Simulation summary

LaInSc2O6 [R3, #146] was studied in RPBE, where its electron band mass equals 0.61 m_e. Ti2SSe2Te [P3m1, #156] was studied in PBE+D3(BJ), where its V/N equals 21.4 Å³ per atom. Within LDA (VWN), PtNi2 [I4/mmm, #139] is found to have an average DOS within approximately ±0.2 eV of the Fermi level of 1.739 states/eV per atom, a Fermi-surface average of vF of 2.668 10⁵ m/s, a near-EF spin polarization of -65.80 % and a maximum atom-resolved spin moment of 0.688 μ_B. Si2GeO6 [C2] (+2.4% biaxial strain in the (001) plane) was studied in B3LYP, where its computed min. direct gap equals 7.160 eV. Within vdW-DF, Co2Al [P-3m1, #164] is found to have an average DOS within approximately ±0.2 eV of the Fermi level of 1.066 states/eV per atom, a near-EF spin polarization of -52.31 % and a maximum atom-resolved spin moment of 1.692 μ_B. W7Co [C2/m, #12] was studied in r2SCAN (remark: not the ground state), where its V/N equals 15.4 Å³ per atom. Within rev-vdW-DF2, CuBr2 [P-3m1, #164] is found to have an average DOS within approximately ±0.2 eV of the Fermi level of 1.146 states/eV per atom, a Fermi-surface average of vF of 1.775 10⁵ m/s, a near-EF spin polarization of -70.50 % and a maximum atom-resolved spin moment of 0.414 μ_B. When CuBr2 (C2/m) is measured, the ordered moment is 0.39 μB (for Cu, at 1.8 K, by neutron diffraction, on a powder). LaRu2Si2 [I4/mmm, #139] was studied in r2SCAN, where its V/N equals 17.9 Å³ per atom. Within vdW-DF-cx, In3GaAs2Sb2 [R3m, #160] (remark: without LO-TO splitting) is found to have a highest Γ-point phonon frequency of 217 cm-1. SiO2 [C2, #5] was studied in PBEsol, where its unit-cell parameter a equals 7.625 Å, its b equals 11.99 Å, its cell parameter along the c axis equals 4.932 Å, its D_calc equals 1.934 g/cm³, its mean nearest-neighbour distance equals 1.621 Å and its lattice parameter β (conventional cell) equals 113.8 degrees. In experiments on SiO2 (phase not stated), the density is 2.6 g/cm³ (298 K). Within r2SCAN, β-Ag2Te (+1.5% biaxial strain parallel to (001)) is found to have a V/N of 23.4 Å³ per atom. Experimentally, unstrained Ag2Te (P21/c) has a volume of 22.56 Å³/atom (297 K, diffraction). MgZnO2 [C2/m, #12] was studied in PET-MAD-S 1.6 (machine-learned potential), where its V/N equals 9.5 Å³ per atom. Cu4ClI3 [Cm, #8] (under +1.8% shear between [001] and [010]) was studied in PET-MAD-S 1.6 (machine-learned potential), where its E(ε) − E(0) equals 0.319 meV atom⁻¹ and its τ_shear equals 0.234 GPa. MgZn2O3 [Cm, #8] (+2% biaxial (010) strain at constant perpendicular cell length) was studied in PBE, where its hole effective mass (harmonic mean over directions) equals 0.673 m_e, its E(ε) − E(0) equals 7.661 meV atom⁻¹ and its mean in-plane stress (negative in compression) equals 5.096 GPa. Within PET-MAD-S 1.6+D3(BJ) (machine-learned potential), InGa3Se4 [P3m1, #156] is found to have a heat of formation of -0.67 eV per atom. Within PBEsol, HfMnSi2 [Pmn21, #31] is found to have a D_calc of 8.548 g/cm³, a mean nearest-neighbour distance of 2.444 Å, a unit-cell parameter a of 3.824 Å, a b of 5.953 Å, a cell parameter along the c axis of 4.943 Å and an average Hf-site bond length (15 nearest neighbors) of 2.981 Å. Pd3PtNi8 [C2/m, #12] was studied in r2SCAN, where its average DOS within approximately ±0.4 eV of the Fermi level equals 1.089 states/eV per atom, its near-EF spin polarization equals -72.29 % and its maximum atom-resolved spin moment equals 0.936 μ_B. MoSn4S10 [P-3m1, #164] (pressurized to 6 GPa) was studied in rVV10, where its V/N equals 20.1 Å³ per atom. Within HSE03, Sb2Al2P3As [Amm2, #38] is found to have a computed band gap of 0.00 eV. AlBN2 [Amm2, #38] (pressurized to 4 GPa) was studied in r²SCAN+rVV10, where its computed min. direct gap equals 3.389 eV. SnGeO4 [I-4m2] was studied in PBE+D3(BJ), where its computed band gap equals 0.78 eV. Within PBEsol, HgCdSe2 [P3m1] is found to have a lowest optical phonon frequency at Γ (imaginary shown as negative) of 24.60 cm-1. Within PBE+D3, matlockite-type BaFI is found to have an electron band mass of 0.46 m_e. Within LDA, LaAlH6 [R-3m, #166] (remark: without LO-TO splitting) is found to have a highest Γ-point phonon frequency of 1635 cm-1. Within PBE, ZnSiTe3 [R3c, #161] (remark: doubtful) is found to have an average DOS within approximately ±0.2 eV of the Fermi level of 0.343 states/eV per atom. Within HSE06, NaVSe2 [R-3m, #166] is found to have a maximum atom-resolved spin moment of 1.843 μ_B. CdCl2 [R-3m, #166] (+3% biaxial (0001) strain at constant perpendicular cell length) was studied in PW91, where its computed band gap equals 3.24 eV. Experimentally, unstrained CdCl2 (R-3m) has a band gap of 6.4 eV (single crystal, near-normal-incidence reflectance). TaVSe5 [Pm, #6] was studied in PBE, where its Se-site bond distance averaged over the first neighbor shell equals 2.511 Å. Within PBE, Mn3V2P4 [P63/mmc, #194] is found to have a heat of formation of -0.39 eV per atom. Within PBE, Pd3Fe [C2/m, #12] is found to have a V/N of 14.7 Å³ per atom. Within PBE, TaNb3Mo2C3 [P3m1, #156] is found to have a heat of formation of -0.45 eV per atom. BaCaMg2O4 [P4/mmm, #123] was studied in MACE-MPA-0 (machine-learned potential), where its stiffness matrix element C44 equals 10.22 GPa.